First-principles data

formula & space group & system & functional & remark & result & measured \\
\hline
CuTi$_{3}$ & Pm$\bar{3}$n & on the lattice of Ti3Pd & r²SCAN & - & density of states within about 0.2 eV of the Fermi level 1.169 states/eV per atom & - \\
gamma'-MoC & P63/mmc & at 8 GPa & LDA & - & density of states within about 0.2 eV of the Fermi level 0.347 states/eV per atom & - \\
AsPtSr & P$\bar{6}$m2 & - & BLYP & - & density of states within about 0.2 eV of the Fermi level 0.493 states/eV per atom; mean Fermi velocity 5.893 10⁵ m/s & - \\
PtV$_{5}$ & Cmmm & - & MVS & - & density of states within about 0.2 eV of the Fermi level 0.802 states/eV per atom & - \\
AsHfP & P4/nmm & - & LDA & - & density of states within about 0.2 eV of the Fermi level 0.345 states/eV per atom & - \\
B$_{2}$Co$_{3}$Y & P6/mmm & at 15 GPa & HSE06 & - & density of states within about 0.2 eV of the Fermi level 0.291 states/eV per atom & - \\
CHf$_{2}$InTi & P4/mmm & - & rev-vdW-DF2 & - & density of states within about 0.2 eV of the Fermi level 0.686 states/eV per atom & - \\
F$_{6}$NiSc & R$\bar{3}$ & at 6 GPa & PBEsol & - & density of states within about 0.2 eV of the Fermi level 0.572 states/eV per atom; spin polarisation near the Fermi level 100 %; largest spin moment on one atom 0.792 μB & - \\
SrCaAu2Ga2 & P-3m1 & +0.75% uniaxial strain along [1-100] & HSE06 & - & density of states within about 0.2 eV of the Fermi level 0.437 states/eV per atom; energy relative to the unstrained cell 0.226 meV/atom; uniaxial stress, positive in tension 0.567 GPa & - \\
D022 TiAl3 & I4/mmm & - & HSE12s & - & density of states within about 0.2 eV of the Fermi level 0.340 states/eV per atom; mean Fermi velocity 6.077 10⁵ m/s & - \\
Nb3Zn2In & P4/mmm & - & r²SCAN & - & density of states within about 0.2 eV of the Fermi level 0.464 states/eV per atom & - \\
Mg$_{5}$Y & P4/mmm & - & r²SCAN & - & density of states within about 0.2 eV of the Fermi level 0.522 states/eV per atom; Drude plasma energy (mean over directions) 4.691 eV; Drude plasma energy (in the basal plane) 5.147 eV; Drude plasma energy (along c) 3.612 eV; resistivity times mean free path, ρλ (mean over directions) 15.52 10⁻¹⁶ Ω m²; resistivity times mean free path, ρλ (in the basal plane) 13.46 10⁻¹⁶ Ω m² & - \\
MoV$_{6}$ & R$\bar{3}$ & +3% biaxial strain in the (0001) plane & r²SCAN+rVV10 & - & density of states within about 0.2 eV of the Fermi level 1.391 states/eV per atom; energy relative to the unstrained cell 11.74 meV/atom; mean in-plane stress, positive in tension 4.159 GPa & - \\
Mo$_{2}$Rh$_{3}$RuSi$_{2}$ & I4mm & - & v2-sregTM & - & density of states within about 0.2 eV of the Fermi level 0.479 states/eV per atom & - \\
AlGa$_{4}$Sr & P6/mmm & - & AM05 & doubtful & density of states within about 0.2 eV of the Fermi level 0.351 states/eV per atom & - \\
GeHfS$_{2}$ & R$\bar{3}$m & - & SOGGA & - & density of states within about 0.2 eV of the Fermi level 0.409 states/eV per atom; mean Fermi velocity 6.904 10⁵ m/s & - \\
Hf3N & R-3c & - & BLYP & - & density of states within about 0.2 eV of the Fermi level 0.751 states/eV per atom & - \\
CaCuNiP$_{2}$ & I$\bar{4}$m2 & - & BLYP & - & density of states within about 0.2 eV of the Fermi level 0.301 states/eV per atom & - \\
Bi$_{2}$La$_{2}$PSbY$_{2}$ & P2/m & +2.4% biaxial strain in the (100) plane, other dimensions held & HSE06 & - & density of states within about 0.2 eV of the Fermi level 0.083 states/eV per atom; energy relative to the unstrained cell 15.03 meV/atom; mean in-plane stress, positive in tension 3.049 GPa & - \\
Nb6VAl & Cmmm & - & r²SCAN & - & density of states within about 0.2 eV of the Fermi level 1.100 states/eV per atom & - \\
BaLaTe$_{2}$ & R$\bar{3}$m & +2% biaxial strain in the (0001) plane & HSEsol+SOC & - & density of states within about 0.2 eV of the Fermi level 0.424 states/eV per atom; mean Fermi velocity 6.091 10⁵ m/s; energy relative to the unstrained cell 5.316 meV/atom; mean in-plane stress, positive in tension 1.097 GPa & - \\
CdHg$_{3}$Rh$_{2}$ & Cmmm & +3% uniaxial strain along [010] & r²SCAN & - & density of states within about 0.2 eV of the Fermi level 0.369 states/eV per atom; energy relative to the unstrained cell 3.791 meV/atom; uniaxial stress, positive in tension 2.281 GPa & - \\
AgPtY$_{2}$ & Fm$\bar{3}$m & - & PBEsol & - & density of states within about 0.2 eV of the Fermi level 0.668 states/eV per atom; mean Fermi velocity 5.195 10⁵ m/s; shear modulus (Hill average) 33.40 GPa; Young's modulus (Hill average) 90.09 GPa; elastic constant C11 138.6 GPa; elastic constant C12 79.50 GPa & - \\
Mn3Ga & Fm-3m & - & HSE06 & - & density of states within about 0.2 eV of the Fermi level 0.317 states/eV per atom; spin polarisation near the Fermi level -9.25 %; largest spin moment on one atom 4.421 μB & Mn3Ga (I4/mmm): ordered moment 3 μB (powder, for Mn, neutron diffraction) \\
SrMgAuAg & R3m & - & LAK & - & density of states within about 0.2 eV of the Fermi level 0.446 states/eV per atom; mean Fermi velocity 7.556 10⁵ m/s & - \\
Mn2B & I4/mcm & -1% biaxial strain in the (100) plane & PBEsol & - & density of states within about 0.2 eV of the Fermi level 0.768 states/eV per atom; energy relative to the unstrained cell 3.104 meV/atom; mean in-plane stress, positive in tension -6.048 GPa & - \\
As$_{2}$BaRh & R$\bar{3}$m & - & r²SCAN+SOC & - & density of states within about 0.2 eV of the Fermi level 0.426 states/eV per atom; mean Fermi velocity 5.428 10⁵ m/s & - \\
Al$_{3}$Li$_{2}$NiY$_{3}$ & P$\bar{6}$2m & - & r²SCAN & - & density of states within about 0.2 eV of the Fermi level 0.502 states/eV per atom; spin polarisation near the Fermi level -23.79 %; largest spin moment on one atom 0.223 μB & - \\
AgLiTe & P$\bar{6}$m2 & - & LDA & - & density of states within about 0.2 eV of the Fermi level 0.081 states/eV per atom; elastic constant C11 70.33 GPa; elastic constant C12 114.1 GPa; elastic constant C13 3.78 GPa; elastic constant C33 42.13 GPa; elastic constant C44 -8.13 GPa & - \\
InLa$_{2}$OSc & P4/mmm & - & r²SCAN & - & density of states within about 0.2 eV of the Fermi level 0.915 states/eV per atom & - \\
AlLa$_{2}$ & P4/mmm & - & LDA (VWN) & - & density of states within about 0.2 eV of the Fermi level 1.096 states/eV per atom & - \\
CaGa4 & I4/mmm & on the lattice of BaGa4 & PBEsol & - & density of states within about 0.2 eV of the Fermi level 0.291 states/eV per atom; Drude plasma energy (mean over directions) 5.473 eV; Drude plasma energy (in the basal plane) 5.928 eV; Drude plasma energy (along c) 4.424 eV; resistivity times mean free path, ρλ (mean over directions) 15.30 10⁻¹⁶ Ω m²; resistivity times mean free path, ρλ (in the basal plane) 13.63 10⁻¹⁶ Ω m² & - \\